First-principles data

We ran MS2 on Rb2Pt3Se4 (Fmmm) and found that its direction-averaged hole mass mh (harmonic mean) is 0.801 m_e.
We ran PBEsol+D3(BJ) on cubic ZnSe and found that its direction-averaged hole mass mh (harmonic mean) is 0.228 m_e. When ZnSe (F-43m) is measured, the hole mass is 0.6 m_e (density-of-states).
When wolframite-type MgWO4 (P2/c) is calculated with HISS, the direction-averaged hole mass mh (harmonic mean) is 2.274 m_e.
We ran PBEsol on BiSbNb2O8 (Cm) ((1+1) SL) and found that its direction-averaged hole mass mh (harmonic mean) is 2.339 m_e and its median photon energy of the optical transitions is 5.469 eV.
We ran vdW-DF3-opt1 on Bi2TaVO8 (I-4m2) (1 + 1 superlattice) and found that its direction-averaged hole mass mh (harmonic mean) is 0.797 m_e.
We ran PBEsol on MgZnS2 (P3m1) ((1+1) SL) and found that its direction-averaged hole mass mh (harmonic mean) is 0.513 m_e, its G_Hill is 23.25 GPa, its E_VRH is 62.50 GPa, its Poisson's ratio (Voigt–Reuss–Hill average) is 0.344, its longitudinal sound speed in the polycrystalline material is 5.655 km s⁻¹ and its polycrystalline transverse sound velocity is 2.756 km s⁻¹.
We ran r²SCAN on MgMnW2O8 (P-1) (2 + 2 superlattice) (remark: not the ground state; doubtful) and found that its direction-averaged hole mass mh (harmonic mean) is 3.697 m_e.
When SbTeSe (C2/m) is calculated with PBEsol (remark: doubtful: the gap is so narrow that the bands may be inverted), the direction-averaged hole mass mh (harmonic mean) is 0.147 m_e.
When CsTbS2 (R-3m) is calculated with HSE06, the direction-averaged hole mass mh (harmonic mean) is 0.522 m_e and the max. atomic spin moment ms is 5.899 μ_B.
We ran TASK on KNaCu2TeSe (P-3m1) ((2+2) SL) and found that its direction-averaged hole mass mh (harmonic mean) is 0.259 m_e.
We ran LAK on InVO4-III and found that its direction-averaged hole mass mh (harmonic mean) is 1.447 m_e.
We ran WC on wurtzite ZnS and found that its direction-averaged hole mass mh (harmonic mean) is 0.452 m_e, its G_Hill is 32.85 GPa, its E_VRH is 85.70 GPa, its elastic stiffness coefficient c11 is 115.2 GPa, its elastic stiffness coefficient c12 is 52.43 GPa and its elastic stiffness coefficient c13 is 45.23 GPa. When it is measured, the hole mass is 0.49 m_e (in the basal plane, top), the shear modulus is 33.3 GPa (single crystal), the Young's modulus is 87.3 GPa (single crystal), the C11 is 124 GPa (wurtzite (2H), single crystal, 298 K), the C12 is 59 GPa (single crystal, ultrasonic) and the C13 is 50.9 GPa.
When ZrTiGe2O8 (P2/c) ((2+2) SL) is calculated with PBEsol, the direction-averaged hole mass mh (harmonic mean) is 1.677 m_e.
When YBiIn2O6 (P-6m2) ((2+2) SL) is calculated with r²SCAN, the direction-averaged hole mass mh (harmonic mean) is 1.795 m_e.
When RbScS2 (R3m) is calculated with r²SCAN (remark: doubtful), the direction-averaged hole mass mh (harmonic mean) is 0.590 m_e.
We ran HSE06 on ZnGa2Se2S2 (Cmm2) ((1+1) SL) (remark: doubtful) and found that its direction-averaged hole mass mh (harmonic mean) is 0.614 m_e.